DFT results

Task: estimate the r²SCAN+rVV10 result for NbWS2Se2 (Cm).
Answer: DOS within ~0.2 eV of EF 0.483 states/eV per atom

In the lab, GaN (P63mc) shows an ionisation energy of 7.5 eV (p-type; sum of electron affinity and band gap).
Task: estimate the PBE0@PBE result for the (110) zinc-blende gallium nitride surface (6.4 Å film).
Answer: ionization energy 7.00 eV

Q: What does PBE+D3(BJ) give for a sheet of In3GaTe4 (Pm) (3 layers) (remark: doubtful)?
A: The ionization energy is 4.90 eV.

Task: estimate the HSEsol result for Y2ScGaN4 (Cm).
Answer: calculated minimum vertical band gap 2.282 eV

Task: estimate the RPBE result for F_{i}[0] in ordered LiTa0.5Nb0.5O3 (R3, no. 146) (40-atom cell).
Answer: net spin magnetic moment per cell 1 μ_B and largest on-site spin moment 0.151 μ_B

Q: What does PBEsol+D3(BJ) give for V_{N}[0] (site 5 of 8) in ordered Si1.5Ge1.5N4 (Pm, no. 6) (28-atom cell)?
A: The calculated largest eigenvalue gap in the neighborhood of the Fermi level is 0.686 eV and the calculated energy of the lowest unoccupied state relative to the highest occupied state is 0.000 eV.

Q: What does DFT (PBEsol) give for Sb_{Te} in ordered Mg0.5Zn0.5Te (P-4m2, no. 115) (6.25% Sb)?
A: The a-axis lattice constant is 4.377 Å, the unit-cell edge length c is 6.390 Å, the avg. dopant–NN distance (4 neighbors) is 2.699 Å and the volume change per atom is -0.030 %.

Task: estimate the HSE06@PBE result for the (110) surface of ZnCl2 (I-42d) (5.8 Å film).
Answer: calculated bandgap 5.80 eV

Task: estimate the r2SCAN meta-GGA result for a neutral Ti-on-Zr antisite (site 2 of 2) in HfZr2Ti2N5 (Cm) (30-atom cell, from the pure elements).
Answer: ΔEf 0.11 eV

Task: estimate the DFT (PBEsol) result for Cl_{O} (5-fold site) in Ba2LaNbO6 (C2/m, no. 12) (16.7% Cl).
Answer: a-axis lattice constant 10.87 Å, b-axis lattice constant 6.014 Å, unit-cell edge length c 6.146 Å, average nearest-neighbor distance at the doped site 2.614 Å and volume change per atom 10.56 %

Task: estimate the DFT (PBEsol) result for PtNi4Al5 (P4/mmm, no. 123).
Answer: calculated bandgap 0.00 eV

Q: What does PET-OMat-S (machine-learned potential) give for a neutral Nb vacancy in YNbB4 (Pmmm) (24-atom cell, from the pure elements)?
A: The ΔEf is 4.47 eV.

Q: What does DFT (PBEsol) give for the (100) PtIrGeSi surface (Pmn2_1, no. 31) (3.6 Å film)?
A: The surface energy γ is 1.38 J/m^2.

Task: estimate the SevenNet-0 (machine-learned potential) result for HfZr2TiO8 (I-4) (remark: doubtful: the cell and its end members may not have kept one structure).
Answer: ΔE_mix vs. I41/a HfZrO4 and I41/a ZrTiO4 -0.610 meV atom⁻¹

Q: What does r2SCAN meta-GGA give for the (10-10) surface of Al2NP (R-3m) (5.5 Å film)?
A: The work function φ is 4.72 eV.

Q: What does HSE06 hybrid DFT give for ordered PbS0.75Se0.25 (R-3m, no. 166)?
A: The calculated bandgap is 0.97 eV.

Measurements on SiP2 (Pbam) find an optical gap of 1.89 eV (300 K, optical absorption).
Q: What does GLLB-SC give for orthorhombic silicon diphosphide (Pbam, no. 55)?
A: The calculated minimum vertical band gap is 1.923 eV.

Experimentally, TaN (phase not stated) has a work function of 4.3 eV (film, approximate, gate metal).
Task: estimate the r²SCAN+SOC result for the (10-10) epsilon-tantalum nitride surface (P-62m, no. 189) (11.9 Å film).
Answer: work function φ 4.54 eV

Q: What does PET-OMAD-S (machine-learned potential) give for a neutral C vacancy (site 4 of 6) in TaSiC2 (P3m1) (36-atom cell, from the pure elements)?
A: The ΔEf is 2.52 eV.

Q: What does HSE06@PBE give for the (110) surface of CsKO (F-43m) (9.3 Å film)?
A: The calculated bandgap is 2.32 eV.

Task: estimate the PET-MAD-S 1.6+D3(BJ) (machine-learned potential) result for a 2D form of W2MoTe4Se2.
Answer: E_form -0.22 eV/atom

Experiment gives the (110) surface of K (Im-3m) a work function of 2.39 eV (single crystal, (110) face).
Task: estimate the DFT (PBEsol) result for the (110) surface of K (Im-3m) (7.4 Å film) (remark: doubtful: the k-mesh, or the interpolation on it, may be too coarse).
Answer: work function φ 2.45 eV

Task: estimate the r2SCAN meta-GGA result for Co_{Ag} in RbAgO (I4/mmm, no. 139) (1 in 12).
Answer: largest on-site spin moment 1.885 μ_B

Q: What does SevenNet-0 (machine-learned potential) give for rock-salt SnS (Fm-3m)?
A: The Γ-point frequency of the computational cell's topmost phonon branch is 75.21 1/cm.

Q: What does DFT (PBEsol) give for a (001)-oriented slab of niobium (Nb) (about 10 Å thick, with Ta for the outermost Nb)?
A: The average nearest-neighbor distance ⟨dNN⟩ is 2.756 Å, the vertical height h between the lowest and highest atoms is 7.832 Å and the first-neighbor distance from a substitutional site to the film's host atoms is 2.726 Å.

Task: estimate the DFT (PBEsol) result for a neutral Ta vacancy in TaTiSi2 (Cmmm) (32-atom cell).
Answer: DOS within ~0.4 eV of EF 0.592 states/eV per atom

Task: estimate the DFT (PBEsol) result for ordered K0.75Na0.25 (Fm-3m, no. 225).
Answer: ρ_calc 0.964 g/cc, average nearest-neighbor distance ⟨dNN⟩ 4.282 Å, a-axis lattice constant 9.889 Å, average distance between K and its 8 nearest neighbours 4.282 Å and average distance between Na and its 8 nearest neighbours 4.282 Å

Task: estimate the DFT (PBE) result for ordered In0.5Al0.25Ga0.25N (Pm, no. 6).
Answer: ρ_calc 5.869 g/cc, average nearest-neighbor distance ⟨dNN⟩ 1.995 Å, a-axis lattice constant 5.859 Å, b-axis lattice constant 3.363 Å, unit-cell edge length c 10.98 Å and interaxial angle β in the conventional cell 90.16 °

Task: estimate the PBE+D3(BJ) result for a 2D form of SnSSe (P3m1, no. 156) (2 layers).
Answer: E_vac − E_CBM 5.11 eV

In experiments on MoO3 (Pnma), the density is 4.696 g/cm³ (299 K).
Task: estimate the DFT (PBE) result for molybdenum(VI) oxide (MoO3) (P6/mmm, no. 191).
Answer: ρ_calc 3.929 g/cc, average nearest-neighbor distance ⟨dNN⟩ 1.910 Å, a-axis lattice constant 7.431 Å, unit-cell edge length c 3.817 Å and average distance between Mo and its 6 nearest neighbours 1.910 Å

Q: What does PBEsol+D3(BJ) give for the (11-20) ordered Cd0.8Hg0.2S surface (R3m, no. 160) (6.2 Å film)?
A: The calculated bandgap is 1.75 eV.

Task: estimate the optB88-vdW result for ordered Cs1.5K0.5LiLaCl6 (P-4m2, no. 115) (remark: doubtful).
Answer: hole effective mass (harmonic mean over directions) 2.030 mₑ